First-principles data

crystal	space group	system	functional	remark	computed Eg [eV]	measured
antifluorite PbMg₂	-	-	HSE06+D3	-	0.3	-
orthorhombic I	Cmce	-	HSEsol	-	1.8	band gap 1.3 eV
ZrSeS	P3m1, No. 156	on the r2SCAN+rVV10 structure	r²SCAN0	-	2.2	ZrSeS (P-3m1): band gap 1.46 eV (single crystal, n-type, approximate)
MnGeAs2	I-42d	-	DFT-PBEsol	-	0.4	-
chalcopyrite AlAgS₂	-	on the r2SCAN structure	evGW0	-	3.6	band gap 3.13 eV (single crystal, room-temperature gap)
In4Te3	Pnnm	-	HSE06+D3	-	0.5	band gap 0.48 eV (In4Se3 type, orthorhombic, direct)
alpha-BaZn2As2	Pnma	-	r²SCAN+rVV10	-	0.5	BaZn2As2 (tetragonal ThCr2Si2-type (beta), I4/mmm): band gap 0.23 eV (ceramic, four-probe dc conductivity)
AsSeI	P2₁/c, No. 14	-	DFT-HSE06	-	2.5	-
M'-type TaYO₄	-	on the r2SCAN structure	DFT-HSE06	-	5.7	optical gap 5.1 eV (at an unstated temperature, from absorption and luminescence, on a powder)
InGdBa₂Te₅	Cmc2₁, No. 36	-	B3LYP	-	1.8	-
Bi₂Sr₂O₅	Pnma, No. 62	on the r2SCAN structure	G0W0@r²SCAN	-	4.0	-
ZnWO4	P2/c	on the r2SCAN structure	DD-r²SCANH with spin-orbit coupling	-	5.0	-
chalcopyrite CdSiAs₂	-	-	B3LYP	-	1.3	band gap 1.6 eV
rock salt BaO	-	-	DFT-HSE06	-	3.3	band gap 4.2 eV (single crystal)
CdEr₂S₄	Fd3̄m, No. 227	on the r2SCAN structure	B3LYP	4f levels left out	2.5	band gap 1.8 eV (spinel)
PrB₆	Pm3̄m, No. 221	-	vdW-DF2	4f levels left out	0.0	-
iodargyrite (AgI)	-	on the r2SCAN+rVV10 structure	DD-RSH-CAM with spin-orbit coupling	-	3.3	band gap 2.8 eV (wurtzite, 300 K)
BeTe	F-43m	-	DFT-HSE06	-	2.7	band gap 2.8 eV (indirect)
AuRbCl₄	C2/c, No. 15	on the r2SCAN+rVV10 structure	evGW0	-	4.7	optical gap 2.37 eV (layered ABX4 type, monoclinic, powder absorption spectroscopy)
trigonal Se	P3₂21, No. 154	-	r²SCAN+D3	-	1.1	band gap 1.8 eV (298 K)
dolomite CaMgC₂O₆	R3̄, No. 148	-	DFT-HSE06	-	7.2	-
Ba3MgTa2O9	P-3m1	-	AM05	-	3.4	-
demicheleite-(Br) (BiSBr)	Pnma, No. 62	-	BEEF-vdW	-	2.1	band gap 1.88 eV (SbSI type)
cubic TiBaO₃	-	-	B3LYP	-	3.5	band gap 3.41 eV (thermal gap from high-temperature equilibrium conductivity (above 600 C), conductivity minimum vs PO2)